Calculated properties

* SrB2C2 (space group I4/mcm): PET-OMAD-S (machine-learned potential) formation enthalpy -0.31 eV/atom
* monoclinic Na4SiCN4 (space group No. 12): r2SCAN mean Na–neighbor distance (5 nearest neighbors) 2.536 Å
* trigonal Se (space group P3121), -2% biaxial strain in the (0001) plane: rev-vdW-DF2 cell volume per atom 24.6 Å3/atom [measured: unstrained Se (P3121): volume = 27.26 Å³/atom (diffraction)]
* trigonal Ga2LaSi2 (space group No. 164): AM05 cell volume per atom 21.1 Å3/atom
* In2Ga2AlP5 (space group R3m): PBEsol (remark: doubtful) static relative permittivity 13.0
* cubic TaAlPb2O6 (space group No. 225): LDA bulk modulus K 203 GPa
* tetragonal PtCoMg2Sb2 (space group No. 115): r2SCAN (remark: doubtful) ΔE_mix vs. F-43m MgCoSb and F-43m MgPtSb -10.16 meV/atom
* cubic In7Au4Sb (space group No. 215): AM05 formation enthalpy -0.22 eV/atom
* hexagonal AlCuNiZr (space group No. 187): SevenNet-l3i5 (machine-learned potential) cell volume per atom 15.3 Å3/atom
* monoclinic AlGaInAs3 (space group No. 9): LDA cell volume per atom 23.9 Å3/atom
* orthorhombic Pt3GeSi2 (space group No. 21): r2SCAN (remark: doubtful) min. optical phonon freq. at Γ (imag. as negative) 61.22 1/cm
* Cu2ZnSiS4 (space group Pmn21), at 2.5 GPa: r2SCAN longest center-to-vertex distance in the Cu coordination polyhedron 2.281 Å, (V − V_0)/V_0 -2.659 %
* orthorhombic Ag3ZnPt4La2 (space group No. 21): HSE06 electronic DOS in a window of about ±0.2 eV centered on the Fermi energy 0.276 states/eV per atom
* tetragonal AgCd (space group No. 141): r2SCAN (remark: doubtful) average Fermi velocity 13.45 10⁵ m/s
* tetragonal In2Te5 (space group No. 87), -4.5% biaxial strain parallel to (001): r2SCAN static relative permittivity 22.5
* cubic C (space group No. 227), under +1.12% shear between [001] and [110]: N12 static relative permittivity 6.5 [measured: unstrained C (diamond, Fd-3m): static permittivity = 5.5 (298 K)]
* monoclinic Zn3SeTeS (space group No. 9): Stillinger-Weber (force field) cell volume per atom 23.8 Å3/atom
* cubic Ir7Nb (space group No. 225): HSE06 (remark: doubtful: it includes the strain energy of another functional's geometry) formation enthalpy -0.32 eV/atom
* hexagonal GaScAg (space group No. 194): r²SCAN+D3(BJ)-ATM cell volume per atom 18.1 Å3/atom
* trigonal Ti2S (space group No. 164): r²SCAN-L formation enthalpy -1.01 eV/atom
* InAl2P2Sb (space group Cm): r2SCAN a 13.60 Å, unit-cell edge length b 4.129 Å, lattice parameter c 5.849 Å, crystallographic density D_x 3.932 g/cm³, average nearest-neighbor distance 2.445 Å, conventional unit cell angle β 114.9 degrees
* tetragonal GaZn2Ca3 (space group No. 123), +0.5% biaxial strain parallel to (100): WC cell volume per atom 23.6 Å3/atom
* cubic TiSiO4 (space group No. 216), -1.5% biaxial strain parallel to (001): rigid-ion Morse (force field) E(ε) − E(0) 2.571 meV/atom, direction-averaged in-plane stress σ_ip (positive for tension) -1.385 GPa
* monoclinic RhLaLi2O4 (space group No. 10): WC hole effective mass (harmonic mean over directions) 3.558 m_e
* Cs3RbTe2 (space group P-4m2): r2SCAN static relative permittivity 5.9
* β-Sn (space group No. 141), +2.4% equibiaxial strain in (100), other strain components zero: GFN1-xTB (tight binding) (remark: doubtful) E(ε) − E(0) -67.77 meV/atom, direction-averaged in-plane stress σ_ip (positive for tension) -0.899 GPa
* tetragonal CuCdOS (space group No. 129), +1.5% equibiaxial strain in (100), other strain components zero: TM electronic DOS in a window of about ±0.2 eV centered on the Fermi energy 0.244 states/eV per atom
* monoclinic Ni2Rh3 (space group No. 12): PBEsol+DMFT largest persistent d-electron local moment in the paramagnet 0.217 μ_B, largest instantaneous d-shell magnetic moment 1.292 μ_B, quasiparticle mass renormalisation 1.513
* trigonal BeSrSbH (space group No. 156): r2SCAN (remark: without LO-TO splitting) top zone-centre optical mode 1512 1/cm
* AgMgInSe3 (space group Cm): PBEsol cell volume per atom 26.9 Å3/atom
* NaCl-type SrO, 8 GPa: PET-OMat-S (machine-learned potential) cell volume per atom 16.3 Å3/atom [measured: SrO (Fm-3m) at ambient pressure: volume = 17.01 Å³/atom (diffraction)]
* trigonal SnZrHfSe6 (space group No. 149), -1.5% equibiaxial strain in (0001), other strain components zero: r²SCAN+D3(BJ) average nearest-neighbor distance 2.670 Å, distance from zirconium to the closest atom in its first coordination shell 2.686 Å, longest center-to-vertex distance in the Zr coordination polyhedron 2.686 Å